First-principles data

Al$_{3}$BN$_{4}$ (Cm) / hybrid DFT (HSE06) / calculated band gap 5.3 eV
BiMoO$_{4}$Cl (C2/m) / hybrid DFT (HSE06) / calculated band gap 2.3 eV
pyrite-type MgSe$_{2}$ (Pa$\bar{3}$) / DD-r²SCANH with spin-orbit coupling / calculated band gap 3.0 eV
HgSnSCl$_{2}$ (Cmcm) / hybrid DFT (HSE06) / calculated band gap 2.5 eV
LiSr4BiTe3 (Pmmn) / hybrid DFT (HSE06) / calculated band gap 1.8 eV
MoHg$_{7}$P$_{13}$ (P$\bar{3}$) / hybrid DFT (HSE06) / calculated band gap 0.2 eV
Sr$_{5}$Ta$_{6}$O$_{20}$ (Cm) / r²SCAN+rVV10 / calculated band gap 3.0 eV
AgIn$_{15}$Sn$_{16}$O$_{56}$ (R$\bar{3}$) / DFT (r2SCAN) / calculated band gap 0.3 eV
Bi$_{2}$Hg$_{3}$OF$_{10}$ (P1) / G0W0 with spin-orbit coupling / calculated band gap 4.9 eV
Ba$_{24}$HgHf$_{5}$O$_{34}$(O$_{2}$) (P1) / r²SCAN0 / calculated band gap 5.1 eV
Zr31N32 (Pm-3m) / DFT (r2SCAN) / calculated band gap 0.0 eV
orthorhombic BiB$_{3}$O$_{6}$ / hybrid DFT (HSE06) / calculated band gap 5.4 eV; vs measured: BiB3O6 (C2): band gap 4.55 eV (single crystal)
Sm$_{2}$O$_{2}$(CO$_{3}$) (Pbcn) / hybrid DFT (HSE06) (remark: 4f levels left out) / calculated band gap 6.0 eV
MnIn$_{15}$Te$_{7}$Se$_{16}$I (Cm) / r²SCAN+rVV10 / calculated band gap 1.6 eV
Be$_{3}$CrO$_{6}$ (P$\bar{4}$2$_{1}$m) / r²SCAN+rVV10 / calculated band gap 2.9 eV
HfReSi (P$\bar{6}$2m) / DFT (r2SCAN) / calculated band gap 0.0 eV
Cs$_{5}$Na$_{4}$Te$_{4}$ (I4/mmm) / r²SCAN+rVV10 / calculated band gap 0.0 eV
BiAuCl4 (P4122) / DFT (r2SCAN) / calculated band gap 2.9 eV
Gd$_{10}$Lu$_{3}$Sc$_{3}$O$_{24}$ (P$\bar{1}$) / hybrid DFT (HSE06) / calculated band gap 5.7 eV
Pb$_{2}$Ho$_{2}$O$_{7}$ pyrochlore / hybrid DFT (HSE06) (remark: 4f levels left out) / calculated band gap 2.3 eV
Y13HfGe7Se7 (P-1) / hybrid DFT (HSE06) / calculated band gap 0.0 eV
ErMo15C8 (P1) / DFT (r2SCAN) (remark: 4f levels left out) / calculated band gap 0.0 eV
Pt$_{3}$Bi$_{2}$Sb (Cmcm) / DFT (PBEsol) / calculated band gap 0.0 eV
NaBiS$_{2}$ (C2/c) / HSE06 with spin-orbit coupling / calculated band gap 0.7 eV; vs measured: NaBiS2 (alloy, Fm-3m): band gap 1.4 eV (nanostructure, optical absorption)
MoSi$_{2}$N$_{4}$ (R3m) / hybrid DFT (HSE06) / calculated band gap 2.3 eV; vs measured: MoSi2N4 (P-6m2): band gap 1.94 eV (film, 2D layer grown by CVD)
LiZn$_{2}$InTe$_{4}$ (I$\bar{4}$) / hybrid DFT (HSE06) / calculated band gap 1.9 eV
GdAg8Hg15ZnB7Se32 (P1) / hybrid DFT (HSE06) / calculated band gap 1.1 eV
Bi6TiF22 (P-1) / DFT (r2SCAN) / calculated band gap 4.0 eV
Sr2Al4PoTe7 (C2) / hybrid DFT (HSE06) / calculated band gap 2.0 eV
CuAlTe2 (P-42m) / hybrid DFT (HSE06) / calculated band gap 1.0 eV; vs measured: CuAlTe2 (I-42d): band gap 2.18 eV (single crystal, 80 K, absorption edge from transmission and reflection)
SrLa2NiS2 (P-3m1) / DFT (r2SCAN) / calculated band gap 0.0 eV
Ca$_{9}$Bi$_{2}$Te$_{6}$ (P2$_{1}$/c) / hybrid DFT (HSE06) / calculated band gap 1.6 eV